DFT results

compound; space group; system; method; remark; highest optical phonon frequency at Γ [cm-1]; measured
MgHg3ZnTe5; R3m; -; PET-OMat-S (machine-learned potential); without LO-TO splitting; 252; -
VF3; Pm-3m; -; SevenNet-l3i5 (machine-learned potential); without LO-TO splitting; 439; -
ScZrSi2Bi2; P4mm; -; DFT-LDA; without LO-TO splitting; 313; -
HfZr3V4N4; I4mm; -; MACE-MPA-0 (machine-learned potential); without LO-TO splitting; 531; -
Ba4N2BrI; R-3m; -; GGA-PBEsol; without LO-TO splitting; 392; -
HfTiN2S; I4mm; +1% biaxial strain in the (001) plane, other dimensions held; r2SCAN meta-GGA; without LO-TO splitting; 655; -
Ti2HgCl4; C2/m; at p = 1.5 GPa; rVV10; without LO-TO splitting; 385; -
Zr3TiV2C6; P3m1; -; PET-OMAD-S (machine-learned potential); without LO-TO splitting; 712; -
RbGaGeBr6; P312; with the lattice vectors of RbScGeBr6; GGA-PBEsol; without LO-TO splitting; 204; -
Na2GeTeO6; R-3; -; GGA-PBEsol; without LO-TO splitting; 781; -
Ti3InZn2; P4/mmm; -; GGA-PBEsol; without LO-TO splitting; 249; -
KICl2; R-3m; with the lattice vectors of RbICl2; PET-OMat-S (machine-learned potential); without LO-TO splitting; 243; -
Ga4PSb3; Cm; -1.6% equibiaxial strain in (001); GGA-PBEsol; without LO-TO splitting; 326; -
SrSiP; P4/nmm; -; r2SCAN meta-GGA; without LO-TO splitting; 538; -
Hf2PbC MAX phase; -; -; r2SCAN meta-GGA; without LO-TO splitting; 584; -
Co5Al; Cmmm; -; r2SCAN meta-GGA; without LO-TO splitting; 350; -
Ba2YSbO6; R-3; -; GGA-PBEsol; without LO-TO splitting; 748; -
GeSi6C; P3m1; (0001) plane strained biaxially by +1.5%, remaining dimensions unchanged; GGA-PBEsol; without LO-TO splitting; 622; -
Ga2PAs; P3m1; +1.12% shear deformation between [11-20] and [1-100]; HSE06 hybrid DFT; without LO-TO splitting; 384; -
HgPtCl6; C2/m; -3% uniaxial strain parallel to [001]; r²SCAN+D3(BJ); without LO-TO splitting; 340; -
InAl2NSb2; Imm2; -; PET-MAD-S 1.6 (machine-learned potential); without LO-TO splitting; 723; -
Ba2AgCuS4; C2/m; with the lattice vectors of Sr2AgCuS4; r2SCAN meta-GGA; without LO-TO splitting; 360; -
zinc-blende SiGe; F-43m; +2.4% biaxial strain in the (110) plane, other dimensions held; GGA-PBEsol; without LO-TO splitting; 391; Si0.5Ge0.5 (diamond-type random alloy, Fd-3m): highest zone-centre phonon = 490 cm⁻¹ (film, 300 K, Raman scattering)
CaAlF6; Fm-3m; -0.75% uniaxial strain parallel to [111]; GGA-PBEsol; without LO-TO splitting; 582; -
2H-WSe2; -; +0.75% equibiaxial strain in (0001); PET-OMat-S+D3(BJ) (machine-learned potential); without LO-TO splitting; 304; unstrained WSe2 (P63/mmc): highest zone-centre phonon = 310 cm⁻¹ (resonant Raman scattering)
orthorhombic CdP2; -; -2.4% equibiaxial strain in (001); PET-OMat-S (machine-learned potential); without LO-TO splitting; 459; unstrained CdP2 (P43212): highest zone-centre phonon = 465.7 cm⁻¹ (single crystal, infrared reflectance)
SrPdCuGe2; I-4m2; -; HSE06 hybrid DFT; without LO-TO splitting; 200; -
HfZrCo2Zn; Imm2; +1.5% uniaxial strain parallel to [010]; MACE-MPA-0 (machine-learned potential); without LO-TO splitting; 246; -
InAl2GaP2Sb2; Pm; -; GGA-PBEsol; without LO-TO splitting; 431; -
YCu2Sn; Fm-3m; -; PET-OMAD-S (machine-learned potential); without LO-TO splitting; 187; -
GaAlN2; P-4m2; at p = 5 GPa; GGA-PBEsol; without LO-TO splitting; 788; -
SnPbGe2; P3m1; -; PET-OMat-S (machine-learned potential); without LO-TO splitting; 207; -